[MACE-MPA-0 (machine-learned potential)] MoTi2N3 (P-3m1), at 20 GPa: volume = 9.2 Å³/atom
[LDA] D03 triiron aluminide: volume = 11.0 Å³/atom
[r2SCAN] GaAlCu2O4 (Imm2), +1% biaxial strain in the (001) plane: volume = 10.6 Å³/atom
[PBEsol] cubic barium zirconium oxide (Pm-3m): volume = 14.7 Å³/atom; vs experimental value: volume = 14.73 Å³/atom (diffraction)
[LDA] dititanium nitride (P-3m1): volume = 11.8 Å³/atom; vs experimental value: Ti2N (I41/amd): volume = 12.58 Å³/atom (diffraction)
[CHGNet 0.3.0 (machine-learned potential)] FeSi-type RuSi (P213): volume = 13.1 Å³/atom
[PET-OMat-S (machine-learned potential)] Zr2TaCo2Si3 (Cmc21), -0.8% biaxial strain in the (001) plane: volume = 14.8 Å³/atom
[r2SCAN] elemental silicon-III: volume = 18.3 Å³/atom; vs experimental value: volume = 18.26 Å³/atom (diffraction)